Simulation summary

| crystal | space group | method | result | experiment |
|---|---|---|---|---|
| MoRu3 | P-6m2 | r2SCAN meta-GGA | direction-averaged coefficient of linear thermal expansion (CLTE) at 300 K 7.2 ×10⁻⁶ K⁻¹; mean CLTE, 300 K to 1000 K 7.6 ×10⁻⁶ K⁻¹; coefficient of thermal expansion at 300 K in the full quasiharmonic approximation 7.5 ×10⁻⁶ K⁻¹; electronic part of the thermal expansion 0.1 ×10⁻⁶ K⁻¹; Gruneisen constant at 300 K 2.34; isochoric temperature derivative of pressure at 300 K 6.7 MPa/K | - |
| monoclinic HfO2 | - | r2SCAN meta-GGA | direction-averaged coefficient of linear thermal expansion (CLTE) at 300 K 5.7 ×10⁻⁶ K⁻¹; mean CLTE, 300 K to 1000 K 6.9 ×10⁻⁶ K⁻¹; coefficient of thermal expansion at 300 K in the full quasiharmonic approximation 5.8 ×10⁻⁶ K⁻¹; Gruneisen constant at 300 K 1.27; isochoric temperature derivative of pressure at 300 K 3.4 MPa/K; zero-point volume expansion 0.59 % of volume | linear thermal expansion coefficient = 6.5 10⁻⁶/K (monoclinic, 273 to 673 K) |
| B2 FeRh | Pm-3m | r2SCAN meta-GGA | direction-averaged coefficient of linear thermal expansion (CLTE) at 300 K 8.9 ×10⁻⁶ K⁻¹; mean CLTE, 300 K to 1000 K 9.5 ×10⁻⁶ K⁻¹; coefficient of thermal expansion at 300 K in the full quasiharmonic approximation 9.4 ×10⁻⁶ K⁻¹; electronic part of the thermal expansion 0.1 ×10⁻⁶ K⁻¹; Gruneisen constant at 300 K 1.93; isochoric temperature derivative of pressure at 300 K 5.7 MPa/K | linear thermal expansion coefficient = 9.5 10⁻⁶/K (295 K, measured value quoted from Ibarra and Algarabel) |
| HfAl4C4 | P-3m1 | r2SCAN meta-GGA | direction-averaged coefficient of linear thermal expansion (CLTE) at 300 K 5.8 ×10⁻⁶ K⁻¹; mean CLTE, 300 K to 1000 K 7.5 ×10⁻⁶ K⁻¹; coefficient of thermal expansion at 300 K in the full quasiharmonic approximation 6.0 ×10⁻⁶ K⁻¹; Gruneisen constant at 300 K 1.32; isochoric temperature derivative of pressure at 300 K 3.2 MPa/K; zero-point volume expansion 0.80 % of volume | - |
| MnWO4 | P2/c | r2SCAN+U | direction-averaged coefficient of linear thermal expansion (CLTE) at 300 K 7.7 ×10⁻⁶ K⁻¹; mean CLTE, 300 K to 1000 K 8.8 ×10⁻⁶ K⁻¹; coefficient of thermal expansion at 300 K in the full quasiharmonic approximation 8.1 ×10⁻⁶ K⁻¹; Gruneisen constant at 300 K 1.17; isochoric temperature derivative of pressure at 300 K 3.1 MPa/K; zero-point volume expansion 0.60 % of volume | linear thermal expansion coefficient = 7.7 10⁻⁶/K |
| cubic ordered Ga0.875Al0.125Sb | F-43m | r2SCAN+rVV10 | direction-averaged coefficient of linear thermal expansion (CLTE) at 300 K 6.3 ×10⁻⁶ K⁻¹; mean CLTE, 300 K to 1000 K 6.7 ×10⁻⁶ K⁻¹; coefficient of thermal expansion at 300 K in the full quasiharmonic approximation 6.5 ×10⁻⁶ K⁻¹; Gruneisen constant at 300 K 0.76; isochoric temperature derivative of pressure at 300 K 1.0 MPa/K; zero-point volume expansion 0.33 % of volume | - |
| hexagonal TiS | P-6m2 | r2SCAN meta-GGA | direction-averaged coefficient of linear thermal expansion (CLTE) at 300 K 8.5 ×10⁻⁶ K⁻¹; mean CLTE, 300 K to 1000 K 9.6 ×10⁻⁶ K⁻¹; coefficient of thermal expansion at 300 K in the full quasiharmonic approximation 8.8 ×10⁻⁶ K⁻¹; electronic part of the thermal expansion 0.1 ×10⁻⁶ K⁻¹; Gruneisen constant at 300 K 1.54; isochoric temperature derivative of pressure at 300 K 3.7 MPa/K | - |
| 4H-Ge | P6_3/mmc | r2SCAN meta-GGA | direction-averaged coefficient of linear thermal expansion (CLTE) at 300 K 6.5 ×10⁻⁶ K⁻¹; mean CLTE, 300 K to 1000 K 7.1 ×10⁻⁶ K⁻¹; coefficient of thermal expansion at 300 K in the full quasiharmonic approximation 6.7 ×10⁻⁶ K⁻¹; Gruneisen constant at 300 K 0.82; isochoric temperature derivative of pressure at 300 K 1.4 MPa/K; zero-point volume expansion 0.39 % of volume | Ge (Fd-3m): Grüneisen parameter = 0.72 (298 K); Ge (diamond, Fd-3m): linear thermal expansion coefficient = 5.57 10⁻⁶/K |